Calculated properties

Calculations on Al2B3Mn2Ti3 [R-3m] with DFT-PBE yield a volume of 12.9 Å³ per atom.
With DFT-PBEsol, we obtain for GeSiVZr [Pmm2] (+2.4% biaxial strain in the (001) plane) a volume of 16.2 Å³ per atom.
Calculations on InPb [Pm-3m] with SCAN yield a volume of 28.6 Å³ per atom.
Calculations on MgMnSc4Se8 [F-43m] with PET-OMat-S (machine-learned potential) yield a volume of 25.1 Å³ per atom.
With MACE-MPA-0 (machine-learned potential), we obtain for rock-salt KCl [Fm-3m] (-1.2% biaxial strain in the (001) plane) a volume of 32.1 Å³ per atom. Experimentally, unstrained KCl (Fm-3m) has a volume of 31.15 Å³/atom (diffraction).
Calculations on ordered Cd0.5Zn0.5O [R3m] with DFT-r2SCAN yield a volume of 13.9 Å³ per atom.
Calculations on ordered Ta0.25Nb0.75Co2 [P-4m2] (-1% biaxial strain in the (001) plane) with DFT-PBE yield a volume of 12.6 Å³ per atom.
Calculations on B2Ga2W [Imm2] (-0.8% biaxial strain in the (100) plane) with DFT-PBE yield a volume of 12.7 Å³ per atom.
Calculations on LiSnSr [P6_3/mmc] (+1% biaxial strain in the (0001) plane) with DFT (LDA) yield a volume of 26.5 Å³ per atom.
Calculations on C2Nb2Sr [P2/m] (-2% biaxial strain in the (001) plane) with DFT-r2SCAN yield a volume of 17.1 Å³ per atom.
Calculations on HfS4Sn [Pmn2_1] (at 20 GPa) with DFT-PBE yield a volume of 18.6 Å³ per atom.
Calculations on InN2Y [Cmmm] with DFT-PBEsol yield a volume of 13.5 Å³ per atom.
With DFT (LDA), we obtain for NbPtS2Se2 [P3m1] a volume of 19.0 Å³ per atom.
With MACE-MPA-0 (machine-learned potential), we obtain for AlC2CdNi6 [P4/mmm] a volume of 11.1 Å³ per atom.
With PET-OMat-S (machine-learned potential), we obtain for hcp rhenium [P6_3/mmc] (+0.8% uniaxial strain along [1-100]) a volume of 15.1 Å³ per atom. Measurements on unstrained Re (P63/mmc) find a volume of 14.71 Å³/atom (diffraction).
With PET-OMat-S+D3(BJ) (machine-learned potential), we obtain for ordered Hf0.25Ti0.75O2 [C2/m] (-1.5% uniaxial strain along [001]) a volume of 11.0 Å³ per atom.
With rev-vdW-DF2, we obtain for alpha-germanium(II) sulfide (-1% uniaxial strain along [001]) a volume of 20.7 Å³ per atom. When unstrained GeS (Pnma) is measured, the volume is 20.54 Å³/atom (diffraction).
Calculations on CuNi2Ti [Fm-3m] with DFT-PBE yield a volume of 12.3 Å³ per atom.
With MACE-MPA-0 (machine-learned potential), we obtain for Fe2Co3Ag3 [Pmmm] a volume of 13.9 Å³ per atom.
With CHGNet 0.3.0 (machine-learned potential), we obtain for CdCuO2 [P4/mmm] a volume of 11.8 Å³ per atom.
Calculations on ordered Zr0.4Hf0.6 [R-3m] with DFT-PBEsol yield a volume of 21.5 Å³ per atom.
Calculations on ordered Sn0.5Ge0.5 [C2/m] with DFT (LDA) yield a volume of 22.6 Å³ per atom.
Calculations on Mg5O6Zn [Cm] with DFT-PBEsol yield a volume of 11.1 Å³ per atom.
With Stillinger-Weber (force field), we obtain for zinc-blende cadmium monosulfide (+1% uniaxial strain along [111]) a volume of 25.0 Å³ per atom. In the lab, unstrained CdS (F-43m) shows a volume of 24.81 Å³/atom (diffraction).
With PET-OMat-S (machine-learned potential), we obtain for ordered Ge0.8Sn0.2Se [I4/mmm] a volume of 24.1 Å³ per atom.
Calculations on Ge3P4 [P6_3/m] with PET-MAD-S 1.6 (machine-learned potential) yield a volume of 23.8 Å³ per atom.
With DFT-PBE, we obtain for CoMn2Ni [Pmmm] a volume of 11.2 Å³ per atom.
With DFT-PBE, we obtain for ordered In0.75Ga0.25Te [I422] (at 0.5 GPa) a volume of 31.3 Å³ per atom.
With r2SCAN+D3(BJ), we obtain for AsBi2ClSc2 [P3m1] a volume of 26.2 Å³ per atom.
Calculations on CoFe2Pd2 [I4mm] with PET-OMat-S (machine-learned potential) yield a volume of 13.3 Å³ per atom.
Calculations on LaLuY2O6 [P3m1] (-0.75% biaxial strain in the (0001) plane) with MACE-MPA-0 (machine-learned potential) yield a volume of 14.1 Å³ per atom.
With MACE-MPA-0 (machine-learned potential), we obtain for ordered Ga0.5Al0.5P [R3m] a volume of 20.8 Å³ per atom.